DFT results

Crystal	Symmetry	System	Theory	Result	lab value
AsMg2N3	Cmc21	-	r2SCAN	volume 12.0 Å³/atom	-
Sb2Te3	C2/m	-	r2SCAN+rVV10	bulk modulus 25 GPa	Sb2Te3 (R-3m): bulk modulus 40 GPa (equation of state with B' = 4.0)
La2YWO3N3	P21	(100) surface	r2SCAN	surface energy 1.10 J/m2	-
double perovskite MnNiO6Tl2	-	start: HSE06	G₀W₀@HSE06	band gap by G0W0 from HSE06 1.59 eV; least direct gap within one spin by G0W0 from HSE06 1.81 eV; splitting of the conduction edge between the spins by G0W0 from HSE06 0.06 eV; splitting of the valence edge between the spins by G0W0 from HSE06 0.26 eV	-
Tl2Sc2Te3Se	R-3m	-	r2SCAN with the gap of HSE06, with independent particles	film's extinction coefficient k at 365 nm 1.68; film's refractive index n at 365 nm 3.94	-
HfLu3N4	Pm-3m	-	r2SCAN	shear modulus 170 GPa; Young's modulus 403 GPa	-
HoNiC2	Amm2	-	r2SCAN	volume 11.8 Å³/atom	volume 11.90 Å³/atom (diffraction)
NiO4Zn3	Cm	-	r2SCAN+U	density 5.61 g/cm³; energy above competing phases 98 meV/atom	-